First-principles data

When tetragonal Zn2SSe (P-4m2, no. 115) (biaxially strained by +1.5% in the (001) plane) is calculated with PET-OMat-S (machine-learned potential), the energy relative to the unstrained cell is 2.508 meV/atom and the mean in-plane stress, positive in tension is 1.207 GPa.
We ran r²SCAN+rVV10 on hexagonal TiSe (P63/mmc, no. 194) (biaxially strained by +2.4% in the (0001) plane) and found that its density of states within about 0.2 eV of the Fermi level is 0.778 states/eV per atom, its mean Fermi velocity is 2.544 10⁵ m/s, its energy relative to the unstrained cell is 10.25 meV/atom and its mean in-plane stress, positive in tension is 3.757 GPa.
When rhombohedral Al3Ni (R-3m, no. 166) (biaxially strained by +0.75% in the (0001) plane) is calculated with LDA (remark: doubtful), the mean Fermi velocity is 6.548 10⁵ m/s.
We ran GGA-PBE on rhombohedral Zn4CdO5 (R3m, no. 160) and found that its volume is 13.2 Å³ per atom.
We ran SevenNet-l3i5 (machine-learned potential) on monoclinic Ni3RuGeSi3 (Pm, no. 6) and found that its bulk modulus is 178 GPa.
When tetragonal Co2FeBe (P4/mmm, no. 123) is calculated with PET-OMat-S (machine-learned potential), the elastic constant C44 is 140.8 GPa, the Poisson's ratio (Hill average) is 0.259, the longitudinal speed of sound in a polycrystal is 6.310 km/s, the transverse speed of sound in a polycrystal is 3.599 km/s and the elastic Debye temperature is 550.6 K.
We ran PW91 on orthorhombic WTaO4 (Cmmm, no. 65) (remark: doubtful: it includes the strain energy of another functional's geometry) and found that its formation energy is -2.27 eV per atom.
When orthorhombic PdCo2Fe (Pmm2, no. 25) is calculated with MACE-MPA-0 (machine-learned potential), the volume is 12.6 Å³ per atom.
We ran LDA on orthorhombic GeSi11 (Pmm2, no. 25) (+2% [010] uniaxial strain) (remark: doubtful: the gap is so narrow that the bands may be inverted) and found that its electron effective mass is 0.27 electron masses.
When orthorhombic GaIn2Sb3 (Imm2, no. 44) is calculated with GGA-PBE, the volume is 34.2 Å³ per atom.
We ran PET-MAD-S 1.6 (machine-learned potential) on CaY6Li (P-6m2) and found that its elastic constant C44 is 11.89 GPa.
Experiment gives ZnGeAs2 (I-42d) a volume of 22.40 Å³/atom (diffraction). We ran GGA-PBE on chalcopyrite ZnGeAs2 and found that its volume is 23.8 Å³ per atom.
When rhombohedral Pb2SeTe (R3m, no. 160) (constrained to the Hg2SeTe lattice) is calculated with GGA-PBEsol, the lowest optical phonon at the zone centre (negative if imaginary) is 42.55 cm⁻¹.
We ran r²SCAN on orthorhombic VLa3O6 (Cmc21, no. 36) and found that its largest spin moment on one atom is 1.780 μB.
We ran GGA-PBE on orthorhombic NbVCN (Pmm2, no. 25) and found that its density of states within about 0.2 eV of the Fermi level is 0.540 states/eV per atom.
When MoO3-II (P21/m, no. 11) is calculated with PET-OMAD-S (machine-learned potential) (remark: doubtful: it includes the strain energy of another functional's geometry), the energy relative to the Cmcm structure is -9.05 meV/atom.